DFT results

ordered Cd0.25Hg0.5Zn0.25S (No. 40) | r²SCAN | energy of formation: -0.52 eV/atom
ordered Zn0.5Hg0.5Se0.5Te0.5 (No. 156) | PET-MAD-S 1.6 (machine-learned potential) | shear modulus (Hill average): 17.95 GPa | Young's modulus (Hill average): 47.74 GPa | elastic constant C11: 73.23 GPa | elastic constant C12: 33.32 GPa | elastic constant C13: 29.87 GPa | elastic constant C33: 89.25 GPa
Ni5Al6 (No. 71) | rev-vdW-DF2 (remark: doubtful: it includes the strain energy of another functional's geometry) | energy of formation: -0.63 eV/atom
Ga7N3As4 (No. 160), pressure: 16 GPa | r²SCAN+D3(BJ) | computed band gap: 0.00 eV
HfCoGa2 (No. 63), ε_biax = +1% in the (100) plane | r²SCAN | volume: 15.0 Å³/atom; vs lab value: unstrained HfCoGa2 (I4mm): volume = 15.17 Å³/atom (diffraction)
Cs2LiRhF6 (No. 164), +2% [11-20] uniaxial strain | DD-r²SCANH | computed band gap: 7.84 eV
CsCl-type CaO, pressure: 2 GPa | HSE06 | volume: 12.2 Å³/atom; vs lab value: CaO (Fm-3m) at ambient pressure: volume = 13.92 Å³/atom (300 K, diffraction)
Ti8Ir3Ag (No. 123) | r²SCAN | density of states within about 0.4 eV of the Fermi level: 0.493 states/eV per atom
VNi5Cu2 (No. 139) | GGA-PBEsol | lattice constant a: 3.539 Å | lattice constant c: 13.79 Å | density: 9.069 g/cm³ | mean distance to the nearest neighbour: 2.453 Å
Cs3RhH6 (No. 225) | HSE06 | volume: 19.0 Å³/atom
ordered NaAlSe0.5S1.5 (No. 5) | PET-MAD-S 1.6 (machine-learned potential) | energy of formation: -1.39 eV/atom
Zn2InSb2 (I4/mmm), +2.4% biaxial strain in the (110) plane | vdW-DF-cx | density of states within about 0.2 eV of the Fermi level: 0.342 states/eV per atom | energy relative to the unstrained cell: 2.449 meV/atom | mean in-plane stress, positive in tension: 0.765 GPa
UOsGa5 (No. 123) | optB88-vdW+SOC | computed band gap: 0.00 eV
NbV2S2Se4 (No. 156), spin polarisation off | LDA (remark: doubtful: it includes the strain energy of another functional's geometry) | energy relative to the ferromagnetic start: -3.02 meV per V atom
Sc5SbS4Te5 (No. 156) | rev-vdW-DF2 | energy of formation: -1.32 eV/atom
CaBi2ZrO6 (R3) | r²SCAN | volume: 15.1 Å³/atom
Ta2Cr3C2N3 (No. 156) | MACE-MPA-0 (machine-learned potential) | volume: 9.6 Å³/atom
IrF3 (No. 167) | GW (G0W0@PBEsol) | computed smallest direct gap: 2.587 eV
ordered SrS0.25Se0.75 (No. 65), at the lattice parameters of Ba4SSe3 | PET-OMAD-S (machine-learned potential) | shear modulus (Hill average): 18.81 GPa | Young's modulus (Hill average): 44.41 GPa | Poisson's ratio (Hill average): 0.180 | longitudinal speed of sound in a polycrystal: 3.595 km/s | transverse speed of sound in a polycrystal: 2.245 km/s | elastic Debye temperature: 226.3 K
Rh3Pd2 (No. 166) | GGA-PBEsol | volume: 13.9 Å³/atom
NbCr3C4 (No. 221) | r²SCAN | net moment: 0.80 μB/atom
C4H5Br3O3 (No. 2), pressure: 6 GPa | r²SCAN+D3(BJ)-ATM+SOC (remark: doubtful) | hole mass (harmonic mean over directions): 1.821 m_e
Ta4SnC2As (P-6m2), +0.8% biaxial strain in the (0001) plane | r²SCAN | density of states within about 0.2 eV of the Fermi level: 0.344 states/eV per atom | energy relative to the unstrained cell: 1.334 meV/atom | mean in-plane stress, positive in tension: 2.023 GPa
ordered PbS0.25Se0.5Te0.25 (No. 67) | HSE06 | onset of strong absorption (10 per μm): 1.788 eV | reflectance at 589 nm: 51.10 % | refractive index at 589 nm: 5.686 | refractive index at 193 nm: 0.793 | extinction coefficient at 193 nm: 1.418